Simulation summary

rhombohedral AgPdPt2 (R-3m) / r²SCAN / ε_d of occupied Ag states: -4.44 eV
orthorhombic FeTi (Cmmm) / r²SCAN / volume per atom: 13.3 Å3/atom [lab value: FeTi (Pm-3m): volume 13.18 Å³/atom (diffraction)]